Computed values

When a two-dimensional (2D) nanosheet of 4H-tin(IV) sulfide (1 layer) is calculated with PBE+D3(BJ), the theoretical direct gap E_g,dir is 1.833 eV. Experimentally, bulk SnS2 (CdI2 type, P-3m1) has a smallest direct gap of 2.88 eV (single crystal, forbidden direct transitions, optical absorption).
We ran GGA-PBE on the (110) surface of GeSiO4 [I41md] (6.5 Å film) and found that its theoretical direct gap E_g,dir is 3.009 eV.
When ordered Sn0.5Si0.5O2 [No. 141] is calculated with GGA-PBEsol, the theoretical direct gap E_g,dir is 1.881 eV.
We ran GGA-PBEsol on a (100)-oriented surface of InGa2As3 [No. 44] (4.1 Å film) and found that its theoretical direct gap E_g,dir is 1.673 eV.
When the (10-10) surface of 4H-SiC [P63mc] (5.4 Å film, hydrogen-capped) is calculated with PBE0@PBE, the theoretical direct gap E_g,dir is 4.883 eV. Measurements on bulk SiC (3C, F-43m) find a smallest direct gap of 6.0 eV (298 K).
We ran PBE+D3(BJ) on ordered ZnS0.5Se0.5 [No. 160] and found that its theoretical direct gap E_g,dir is 1.554 eV.
We ran r²SCAN on a sheet of SnGeSe4 [C2/m] (2 layers) and found that its theoretical direct gap E_g,dir is 0.525 eV.
When a (10-10)-oriented surface of Al2GaB3N3P3 [No. 157] (14.3 Å film) is calculated with r²SCAN, the theoretical direct gap E_g,dir is 1.635 eV.
We ran HSE06@PBE on a two-dimensional (2D) nanosheet of InGa5Se4S2 [No. 8] (1 layer) and found that its theoretical direct gap E_g,dir is 2.958 eV.
When a (11-20)-oriented surface of SnGeSeTe [No. 160] (6.3 Å film) is calculated with rev-vdW-DF2, the theoretical direct gap E_g,dir is 0.914 eV.
When a two-dimensional (2D) nanosheet of BP (boron phosphide) [No. 194] (1 layer) is calculated with r²SCAN, the theoretical direct gap E_g,dir is 1.112 eV. Measurements on BP (F-43m) find a smallest direct gap of 4.25 eV (film, photo- and electroreflectance).
We ran PW91 on a (11-20)-oriented surface of AlBN2 [No. 156] (7.1 Å film) and found that its theoretical direct gap E_g,dir is 2.525 eV.
When a sheet of Sb2Se3 [Pnma] (2 layers) is calculated with SCAN, the theoretical direct gap E_g,dir is 1.032 eV. Measurements on bulk Sb2Se3 (Pnma) find a smallest direct gap of 1.22 eV.
We ran GGA-PBEsol on the (100) surface of HfZrSe4 [I-4m2] (7.9 Å film) (remark: doubtful: the cell's symmetry or starting geometry may have kept it from a lower structure) and found that its theoretical direct gap E_g,dir is 0.725 eV.
We ran r2SCAN+rVV10 on a two-dimensional (2D) nanosheet of Ge2SbBiS5 [No. 156] (1 layer) and found that its theoretical direct gap E_g,dir is 0.905 eV.
We ran GGA-PBEsol on a (11-20)-oriented surface of ZnSnBi2 [No. 160] (4.6 Å film) and found that its theoretical direct gap E_g,dir is 0.598 eV.
We ran PBE0@PBE on a two-dimensional (2D) nanosheet of ZrMo2O8 (zirconium molybdate) [No. 164] (3 layers) and found that its theoretical direct gap E_g,dir is 5.732 eV.
When a two-dimensional (2D) nanosheet of Sb2Se2Te [No. 160] (2 layers) is calculated with HSE03, the theoretical direct gap E_g,dir is 0.537 eV.
We ran HSE06@PBE on a (11-20)-oriented surface of HfSiC2 [No. 156] (8.2 Å film) and found that its theoretical direct gap E_g,dir is 1.195 eV.
When ordered Sn0.5Ge0.5O2 [No. 14] is calculated with PBE+D3(BJ), the theoretical direct gap E_g,dir is 0.739 eV.
When the (100) surface of α-cristobalite SiO2 [P41212] (7.6 Å film) is calculated with HSE, the theoretical direct gap E_g,dir is 7.377 eV. In experiments on bulk SiO2 (P42/mnm), the optical gap is 8.75 eV (single crystal, 290 K, optical absorption threshold).
We ran HSEsol on a two-dimensional (2D) nanosheet of PbSe (lead(II) selenide) [No. 63] (2 layers) and found that its theoretical direct gap E_g,dir is 1.569 eV. Measurements on bulk PbSe (rocksalt, Fm-3m) find a smallest direct gap of 0.29 eV (300 K, direct).
When a sheet of InSbSeTe2 [R3m] (2 layers) is calculated with PBE+D3(BJ) (remark: doubtful: the gap is so narrow that the bands may be crossed or inverted), the theoretical direct gap E_g,dir is 0.297 eV.
We ran HSE on the (110) surface of zinc-blende GaSb [F-43m] (8.8 Å film) and found that its theoretical direct gap E_g,dir is 1.456 eV. In experiments on bulk GaSb (sphalerite, F-43m), the band gap is 0.7 eV.
When a two-dimensional (2D) nanosheet of ZnI2 (zinc diiodide) [No. 137] (2 layers) is calculated with LDA, the theoretical direct gap E_g,dir is 2.486 eV. In experiments on bulk ZnI2 (I41/acd), the band gap is 4.75 eV.
We ran HSE06@PBE on a sheet of Si3H [P-3m1] (1 layer) and found that its theoretical direct gap E_g,dir is 2.100 eV.
When a (11-20)-oriented surface of Zn3S2Se [No. 156] (7.7 Å film) is calculated with GGA-PBE, the theoretical direct gap E_g,dir is 2.321 eV.
When a (010)-oriented surface of GeSiN2O [No. 8] (6.0 Å film) is calculated with RPBE, the theoretical direct gap E_g,dir is 1.786 eV.
We ran HSE06@PBE on a (11-20)-oriented surface of ordered Mg0.5Zn0.5O [No. 156] (4.9 Å film) and found that its theoretical direct gap E_g,dir is 3.943 eV. Experimentally, Mg0.5Zn0.5O (alloy, P63mc) has a band gap of 4.5 eV (film).
When ordered Zr0.5Ti0.5O2 [No. 12] is calculated with HSE, the theoretical direct gap E_g,dir is 5.109 eV. When Zr0.5Ti0.5O2 (alloy, Pbcn) is measured, the band gap is 3.65 eV (diffuse reflectance at room temperature).
When zincblende gallium(III) arsenide [No. 216] is calculated with GGA-PBE, the theoretical direct gap E_g,dir is 0.372 eV. In the lab, it shows a band gap of 1.35 eV (cubic).
We ran r2SCAN+rVV10 on a two-dimensional (2D) nanosheet of SnHfO3 [No. 148] (1 layer) and found that its theoretical direct gap E_g,dir is 4.258 eV.